KBiSe2 (space group R3m) | DFT-PBEsol | volume: 30 Å³ per atom [observed: KBiSe2 (R-3m): volume 30.22 Å³/atom (298 K, diffraction)]
CO2 (space group P43212) | DFT (LDA) | volume: 7 Å³ per atom [observed: CO2 (Pa-3): volume 14.82 Å³/atom (150 K, diffraction)]